Simulation summary

We ran DFT (PBEsol) on ZnMgO2 in No. 31 and found that its formation enthalpy is -2.10 eV per atom.
We ran rev-vdW-DF2 on Pb2BiNbO6 in Pmm2 (at 4 GPa) (remark: doubtful) and found that its harmonic average of the effective mass of holes over crystal directions is 1.431 m0.
When RbKGeF6 in P3m1 is calculated with HSE06@PBE, the calculated energy gap is 8.14 eV.
We ran DFT (PBE) on ZrSr2O4 in No. 55 and found that its a-axis lattice constant is 6.089 Å, its cell length b is 10.35 Å, its length of lattice vector c is 3.404 Å, its density is 5.114 g/cm^3, its nearest-neighbor distance averaged over all atoms is 2.236 Å and its shortest Sr–neighbor distance in the first coordination shell is 2.504 Å.
We ran SevenNet-l3i5 (machine-learned potential) on awaruite (FeNi3) (ε_biax = +2.4% in the (110) plane, all other strains zero) and found that its E(ε) − E(0) is 17.56 meV atom⁻¹ and its mean biaxial stress (tension positive) is 10.11 GPa.
We ran DFT-LDA on CdSnSe2Te in R3m and found that its calculated energy gap is 0.00 eV.
We ran DFT (PBE) on Sn3Cu2Ni6Pd in No. 164 (P = 6 GPa) and found that its mean density of states in a window of roughly ±0.4 eV centred on E_F is 0.535 states/eV per atom.
When GaSc3N4 in No. 65 is calculated with r2SCAN+SOC, the lowest zone-center optical phonon frequency (negative if imaginary) is 90.40 cm⁻¹.
We ran DFT (PBE) on TaNa2AsO6 in No. 148 and found that its formation enthalpy is -1.98 eV per atom.
Experiment gives Li2TiO3 (C2/c) a volume of 8.86 Å³/atom (diffraction). We ran rigid-ion Morse (force field) on beta-lithium metatitanate and found that its atomic volume is 9.1 Å³ per atom.
We ran PET-OMat-S (machine-learned potential) on TaTi2ZrSi8 in No. 21 (remark: without LO-TO splitting) and found that its ω_max(Γ) is 415 cm⁻¹.
When Al4AgNi3 in No. 65 ((001) plane strained biaxially by +1.5%) is calculated with CHGNet 0.3.0 (machine-learned potential), the atomic volume is 13.3 Å³ per atom.
We ran DFT (PBEsol) on MnRuO4 in No. 47 (ε_biax = -3% in the (001) plane, all other strains zero) and found that its nearest-neighbor distance averaged over all atoms is 1.854 Å, its shortest Ru–neighbor distance in the first coordination shell is 1.876 Å and its longest center-to-vertex distance in the Ru coordination polyhedron is 1.919 Å.
We ran r2SCAN meta-GGA on TaVO4 in No. 36 (P = 10 GPa) and found that its magnetization M is 0.33 μ_B/atom.
When SnAs2Se4 in No. 119 is calculated with DFT (PBEsol), the atomic volume is 23.9 Å³ per atom.
Experiment gives CuAl (C2/m) a volume of 14.03 Å³/atom (diffraction). When η2-CuAl in No. 12 is calculated with PET-MAD-S 1.6 (machine-learned potential), the atomic volume is 13.7 Å³ per atom.